At the rVV10 level, neutral interstitial S in ordered Hf0.5Zr0.5S0.5Se1.5 (P-3m1) (48 atoms/cell) shows a calculated maximum bandgap in the neighbourhood of the Fermi energy of 0.336 eV and a calculated electronic gap between occupied and empty levels of 0.336 eV.

At the hybrid DFT (HSE06) level, Hf on the Ba site in barium nickelate (P63mc) (1 in every 6 substituted) shows a calculated maximum bandgap in the neighbourhood of the Fermi energy of 2.192 eV, a calculated electronic gap between occupied and empty levels of 0.141 eV, a net spin magnetic moment per cell of 2 μB and a largest atomic spin magnetic moment of 0.805 μB.

According to hybrid DFT (HSE06), Gd on the Ta site in tantala (Cmmm) (1 in every 12 substituted) has a calculated maximum bandgap in the neighbourhood of the Fermi energy of 2.725 eV, a calculated electronic gap between occupied and empty levels of 0.839 eV, a net spin magnetic moment per cell of 5 μB and a largest atomic spin magnetic moment of 6.774 μB. Measurements on undoped Ta2O5 (Amm2) find a band gap of 4.0 eV (powder, diffuse reflectance).

At the hybrid DFT (HSE06) level, sodium hexafluorogallate (R-3) shows a calculated maximum bandgap in the neighbourhood of the Fermi energy of 8.548 eV and a calculated electronic gap between occupied and empty levels of 8.548 eV.

At the hybrid DFT (HSE06) level, NaTl3Cu4Te2O12 (C2/m) (remark: not the ground state) shows a calculated maximum bandgap in the neighbourhood of the Fermi energy of 2.821 eV, a calculated electronic gap between occupied and empty levels of 2.821 eV and a largest atomic spin magnetic moment of 0.740 μB.

At the PBEsol+D3 level, ordered In0.25Ga0.75S (R3m) shows a calculated maximum bandgap in the neighbourhood of the Fermi energy of 1.219 eV and a calculated electronic gap between occupied and empty levels of 1.219 eV.

At the TM level, Cd2HgSTe2 (I-4m2) shows a calculated maximum bandgap in the neighbourhood of the Fermi energy of 0.232 eV and a calculated electronic gap between occupied and empty levels of 0.232 eV.

At the HSEsol+SOC level, a neutral Se interstitial in CdHg3SeTe3 (Amm2) (32-atom cell) shows a calculated maximum bandgap in the neighbourhood of the Fermi energy of 0.361 eV and a calculated electronic gap between occupied and empty levels of 0.361 eV.

According to hybrid DFT (HSE06), Al on the Mn site in lithium manganese phosphate (Cmcm) (1 in every 4 substituted) (remark: not the ground state) has a calculated maximum bandgap in the neighbourhood of the Fermi energy of 2.663 eV, a calculated electronic gap between occupied and empty levels of 0.284 eV, a net spin magnetic moment per cell of 14 μB and a largest atomic spin magnetic moment of 4.415 μB.

According to hybrid DFT (HSE06), hexagonal La2O3 (P-3m1) has a calculated maximum bandgap in the neighbourhood of the Fermi energy of 5.288 eV and a calculated electronic gap between occupied and empty levels of 5.288 eV. As measured, it has a band gap of 6.0 eV (indirect, approximate).

According to HISS, Ra2FeTaO6 (Fm-3m) (remark: not the ground state) has a calculated maximum bandgap in the neighbourhood of the Fermi energy of 3.719 eV, a calculated electronic gap between occupied and empty levels of 3.719 eV and a largest atomic spin magnetic moment of 4.309 μB.

According to r2SCANh, F on the O site (site 2 of 2) in TiSn2O6 (P42/mnm) (1 in every 24 substituted) has a calculated maximum bandgap in the neighbourhood of the Fermi energy of 2.618 eV, a calculated electronic gap between occupied and empty levels of 0.551 eV, a net spin magnetic moment per cell of 1 μB and a largest atomic spin magnetic moment of 0.702 μB.